DFT results

NaSr2InI2Br4 [P1], 1 GPa by HSE06 → calculated Eg (direct) 4.068 eV
ordered GaTe0.5S0.5 [P-3m1], shear strain of +6.75% between the [1-100] and [0001] directions by rVV10 → calculated Eg (direct) 0.299 eV
ordered Cs0.5Rb0.5LiSe [P4mm], fixed CsRbLi2S2 cell by HSE06 → calculated Eg (direct) 3.506 eV
Ca6GeO8 [Fm-3m], fixed Sr6GeO8 cell by HSE06 → calculated Eg (direct) 3.617 eV
ordered InP0.5As0.5 [I-42d] by B3PW91 → calculated Eg (direct) 1.097 eV
Tl2H2I3Br [Fmm2], (001) plane strained biaxially by -0.5% by HISS → calculated Eg (direct) 2.910 eV, strain energy 0.132 meV atom⁻¹, mean in-plane normal stress in the tension-positive convention -0.129 GPa
ordered ZrTa0.5Nb2.5S6 [P1] by DD-RSH-CAM → calculated Eg (direct) 0.981 eV
ordered Cd0.75Hg0.25S0.5Te0.5 [P3m1], +2% [0001] uniaxial strain, lateral dimensions fixed by HSEsol → calculated Eg (direct) 0.362 eV, strain energy 2.767 meV atom⁻¹, longitudinal stress in uniaxial tension (+) or compression (−) 1.713 GPa
Ba2SrCdS4 [P2/m] by GW (G0W0 from r²SCAN) → calculated Eg (direct) 3.209 eV
AlGaN2 [R3m] by LDA → calculated Eg (direct) 2.756 eV
GeSi2 [I41/amd] by TASK → calculated Eg (direct) 0.875 eV
TiGeO4 [I-4m2] by DD-RSH-CAM → calculated Eg (direct) 5.632 eV
ordered Hf0.5Zr0.5S2 [C2/c] by HSE06 → calculated Eg (direct) 1.915 eV
SrCoO6I [P312], fixed SrRhO6I cell by HSE06 → calculated Eg (direct) 4.047 eV
SO2Cl2 [Fdd2] by HSE06+D3 (remark: doubtful: it relaxed to a cell whose proportions differ from the given one's by over 8%) → calculated Eg (direct) 5.939 eV
ordered Ga0.75Al0.25Sb [P3m1] by HSE06 → calculated Eg (direct) 0.759 eV
Cs3TaSeTe3 [R3m] by mBJ → calculated Eg (direct) 2.219 eV
ordered KLiSe0.5Te0.5 [P4mm] by HSE06 → calculated Eg (direct) 3.239 eV, Hill-averaged shear modulus GH 14.39 GPa, Young's modulus (Voigt–Reuss–Hill average) 35.69 GPa, stiffness matrix element C11 46.06 GPa, stiffness matrix element C12 9.11 GPa, stiffness matrix element C13 15.15 GPa
orthorhombic GeS [Pnma] by DD-RSH-CAM → calculated Eg (direct) 1.776 eV [experiment: smallest direct gap 1.59 eV (single crystal, 295 K, photoreflectance)]
zircon-type ScVO4 [I41/amd] by HSE06 → calculated Eg (direct) 4.232 eV [experiment: optical gap 3.49 eV (77 K, lowest band of the luminescence excitation spectrum)]
Ba3P2O2Se6 [P-3m1], -0.75% biaxial strain in the (0001) plane by HSE06 → calculated Eg (direct) 1.942 eV
ordered Ge0.5Si0.5O2 [Cmmm], (010) plane strained biaxially by +0.8% by HSE06 → calculated Eg (direct) 5.041 eV
ZnGeO3 [C2/m] by HSE06 → calculated Eg (direct) 3.505 eV
Mg2SiO4 [P-3m1], (0001) plane strained biaxially by +1% by DD-RSH-CAM → calculated Eg (direct) 9.084 eV [experiment: unstrained Mg2SiO4 (Pnma): optical gap 8.4 eV (optical absorption and reflectivity)]